Task: estimate the revPBE result for AlGaCO in P3m1 (remark: without LO-TO splitting).
Answer: ω_max(Γ) 655 cm⁻¹

Task: estimate the TPSS result for cubic SrTiO3 in Pm-3m (at 2 GPa).
Answer: electron effective mass m* 0.56 m₀
Measurements on SrTiO3 (Pm-3m) find an electron mass of 1.8 mₑ (roughly, a density-of-states mass, at light doping, below 9 K, from the electronic specific heat, on Nb-doped single crystals).

Task: estimate the r2SCAN result for InPdCd2 in F-43m (remark: doubtful).
Answer: average nearest-neighbor distance 2.925 Å

Task: estimate the PET-OMat-S (machine-learned potential) result for In2Ni3Sb2 in Cm (+3% isotropic strain within the (010) plane).
Answer: energy difference ΔE with respect to the unstrained lattice 12.26 meV/atom and average in-plane stress (σ_xx + σ_yy)/2 (tensile > 0) 3.354 GPa

Task: estimate the PBE result for Cr7W6 in R-3m (+0.75% isotropic strain within the (0001) plane).
Answer: cell volume per atom 14 Å³ per atom

Task: estimate the PBE result for PdCuNaH4 in I-4m2 (remark: doubtful).
Answer: density of states within about 0.2 eV of the Fermi energy 0.058 states/eV per atom

Task: estimate the PBEsol result for NaBiOTe in P4/nmm.
Answer: density 7.074 g/cm³, average nearest-neighbor distance 2.682 Å, unit-cell parameter a 4.168 Å, c lattice constant 10.15 Å and average distance from the Na site to its 8 nearest neighbors 2.984 Å

Task: estimate the PBEsol result for a sheet of Mo4Se7S (remark: doubtful).
Answer: electron affinity 3.8 eV

Q: What does BLYP+D3(BJ) give for zinc telluride (ZnTe) in P6_222?
A: The bulk modulus B is 65 GPa.
As measured, ZnTe (cubic ZnS type, F-43m) has a bulk modulus of 51 GPa (mean cation polyhedral modulus, equals crystal's by symmetry).

Task: estimate the GLLB-SC result for ZnO in P42/mnm.
Answer: electron effective mass m* 0.25 m₀
Measurements on ZnO (hexagonal, P63mc) find an electron mass of 0.27 m_e (300 K).

Task: estimate the r2SCAN+rVV10 result for Mg3GeO4 in Cm.
Answer: average distance from the Mg site to its 4 nearest neighbors 2.077 Å

Task: estimate the PBE result for Ti2Co2GeSi in Pmn21.
Answer: cell volume per atom 13 Å³ per atom

Q: What does SevenNet-l3i5+D3(BJ) (machine-learned potential) give for GaAl2BAs4 in Cm (+1.6% uniaxial strain along [100])?
A: The cell volume per atom is 20 Å³ per atom.

Q: What does PET-OMAD-S (machine-learned potential) give for Si3C2Ge in I-4m2 (-1.5% biaxial strain in the (001) plane)?
A: The cell volume per atom is 13 Å³ per atom.

Q: What does MACE-MPA-0 (machine-learned potential) give for NbTiBa2O6 in Fm-3m?
A: The lowest optical phonon frequency at Γ (imaginary shown as negative) is 115.2 cm⁻¹.

Task: estimate the PBE result for CrHf2N3 in I4/mmm.
Answer: density of states within about 0.2 eV of the Fermi energy 0.347 states/eV per atom, spin polarization near the Fermi level 6.99 % and maximum local spin moment 2.592 μB

Q: What does PBE give for Zn2CdSnO4 in Pm (remark: doubtful: it includes the strain energy of another functional's geometry)?
A: The heat of formation is -1.2 eV atom⁻¹.

Task: estimate the PBEsol result for MoW7 in P-4m2 (uniaxial [110] strain of +1.5%).
Answer: cell volume per atom 16 Å³ per atom

Task: estimate the PW91 result for β-Ge3N4 in P63/m (+2% biaxial strain in the (0001) plane).
Answer: computed E_g (direct) 1.630 eV

Q: What does r2SCAN give for TaNbP2 in Imm2 (-1% uniaxial strain along [100])?
A: The energy difference ΔE with respect to the unstrained lattice is 1.193 meV/atom and the uniaxial tensile stress (negative in compression) is -2.469 GPa.

Task: estimate the r2SCAN result for PtSb in F-43m.
Answer: heat of formation -0.2 eV atom⁻¹
Experimentally, PtSb (P63/mmc) has a formation enthalpy of -105 kJ/mol (298.15 K, direct synthesis calorimetry).

Q: What does PBE+D3(BJ) give for TaScCl8 in P2?
A: The cell volume per atom is 27 Å³ per atom.

Q: What does r2SCAN give for zinc sulfide (ZnS) in P6_3mc (initial space group P63mc, form 1)?
A: The heat of formation is -1.0 eV atom⁻¹.
Measurements on ZnS (sphalerite, F-43m) find a formation enthalpy of -206 kJ/mol (298 K).

Q: What does PBEsol give for AlCuAg2 in P3m1 (uniaxial [11-20] strain of +0.8%)?
A: The unit-cell parameter a is 2.828 Å, the c lattice constant is 8.656 Å, the density is 8.434 g/cm³, the average nearest-neighbor distance is 2.619 Å, the distance from copper to the closest atom in its first coordination shell is 2.519 Å and the longest Cu bond length in the first coordination shell is 2.853 Å.